WSeTe, neutral vacancy on the Se sublattice in a sheet, 36-atom host supercell by HSE06@PBE (remark: doubtful) -> IP 5.46 eV
Mg2Cd3Te5 (R3m), (11-20) surface, 6.9 Å film by DFT-PBEsol -> IP 5.43 eV
PbZnSSe (P3m1), (11-20) surface, 7.9 Å film by DFT (LDA) (remark: doubtful: the cells may differ in a second way, such as a distortion that only some of them made, so their differences needn't come from the stated change) -> IP 5.56 eV
(10-10)-oriented aluminium nitride surface, 13.6 Å slab by BLYP -> IP 5.25 eV [lab value: AlN (P63mc): ionisation energy 9.5 eV (air-exposed epitaxial film, unchanged after sputter and anneal, synchrotron ARUPS)]
(010)-oriented monoclinic RbAgHfTe3 surface (P21/m), 8.3 Å slab by DFT (LDA) -> IP 4.73 eV
orthorhombic WMoO6 (Amm2), freestanding sheet, 1 ML by DFT (LDA) (remark: doubtful) -> IP 8.33 eV
(010)-oriented orthorhombic Sc2In2AlN5 surface (Imm2), 4.6 Å slab by AM05 -> IP 4.09 eV
GeSiO4 (Pmn21), (100) surface, 5.6 Å film by PBE+D3(BJ) -> IP 8.11 eV
orthorhombic Ge2SSe (Pmc21), freestanding sheet, 1 ML by HSE06@PBE -> IP 4.91 eV [lab value: Ge2SSe (alloy, Pnma): ionisation energy 5.6 eV (XPS)]
(10-10)-oriented hexagonal MgZnSe2 surface (P63mc), 10.8 Å slab by HSE06@PBE -> IP 6.45 eV
(11-20)-oriented trigonal In3PAs2 surface (P3m1), 8.5 Å slab by optB88-vdW -> IP 5.19 eV
tungstenite (tungsten(IV) sulfide) (P63/mmc), freestanding sheet, 2 ML by HSE06@PBE -> IP 5.54 eV [lab value: WS2 (R3m): ionisation energy 5.74 eV (film, 1 layer)]
4H-stannic sulfide (P63mc), freestanding sheet, 2 ML by PBE+D3(BJ) -> IP 6.72 eV [lab value: SnS2 (P-3m1): ionisation energy 6.44 eV (single crystal, 300 K, slight surface contamination, possible band bending, XPS)]
(100)-oriented orthorhombic B3N2As surface (Imm2), 5.7 Å slab by DFT-PBE -> IP 5.81 eV
SrCaTi2O6 (I-42m), (100) surface, 10.9 Å film by DFT-HSE06 -> IP 7.20 eV
rhombohedral InGaSe2 (R3m), freestanding sheet, 2 ML by PBE+D3 (remark: doubtful) -> IP 5.36 eV
CuZnO2, (110) slab, ~8 Å thick ({110} of the parent tetragonal lattice), outermost Cu replaced by Pb by optB88-vdW (remark: doubtful: the run may have ended in a false, metastable or unconverged electronic or spin state) -> IP 4.41 eV
monoclinic In4TeSeS2 (Pm), freestanding sheet, 2 ML by rev-vdW-DF2 (remark: doubtful) -> IP 5.60 eV
rhombohedral CdSiCl6 (R3), freestanding sheet, 2 ML by rev-vdW-DF2 (remark: doubtful) -> IP 7.65 eV
(100)-oriented orthorhombic SrCa2MgPb2 surface (Pmn21), 5.1 Å slab by DFT-PBE -> IP 2.49 eV
InAl2As3 (Imm2), (010) surface, 12.4 Å film by SCAN -> IP 5.36 eV
(001)-oriented monoclinic CsSbO2 surface (C2/c), 4.7 Å slab by LAK -> IP 4.56 eV
(11-20)-oriented trigonal CdHgSe2 surface (P3m1), 6.6 Å slab by DFT-PBE -> IP 5.70 eV
(11-20)-oriented rhombohedral Ga3Al2As4Sb surface (R3m), 4.1 Å slab by DFT-PBEsol -> IP 5.31 eV